DFT results

Q: What does r2SCAN+rVV10 give for L21 Au₂ZrIn?
A: The volume is 19 Å3/atom.
When it is measured, the volume is 19.05 Å³/atom (diffraction).

Task: estimate the r2SCAN+rVV10 result for NaTl3S2 [Pmc21].
Answer: ΔEf -0.6 eV/atom

Q: What does r2SCAN give for tetragonal RaPtSi₃ [I4mm, tetragonal]?
A: The ΔEf is -0.5 eV/atom.

Task: estimate the r2SCAN result for orthorhombic Mg₂ZnS₃ [Fdd2, orthorhombic].
Answer: volume 22 Å3/atom

Q: What does r2SCAN give for orthorhombic Li₂MgSiSe₄ [Pmn2₁, orthorhombic]?
A: The modulus of rigidity (G) is 16 GPa and the E is 41 GPa.

Task: estimate the r2SCAN+rVV10 result for hexagonal Lu₅Ga₃ [P6₃/mcm, hexagonal].
Answer: degree of elongation of the equilibrium particle shape 1, Wulff shape flatness 1.17, percentage of total facet area from the dominant form in the equilibrium morphology 38 %, average surface energy of the equilibrium crystal shape 1.438 J m-2, formation energy ΔEf for a 5 nm crystallite -0.296 eV/atom and degree of sphericity of the equilibrium crystal habit 0.97

Q: What does GW (G0W0@r2SCAN) give for K2NiF4-type dibarium stannate (start: r²SCAN)?
A: The computed band gap Eg is 4.8 eV.

Task: estimate the r2SCAN+rVV10 result for monoclinic CsBSe₃ [P2₁/c, monoclinic].
Answer: ΔEf -0.7 eV/atom